RbH2PO3 (P21/c): theory against experiment

### Volume
| source | value | notes |
|---|---|---|
| DFT-r2SCAN | 14.34 Å³/atom | calculated |
| lab | 14.09 Å³/atom | 150 K, diffraction |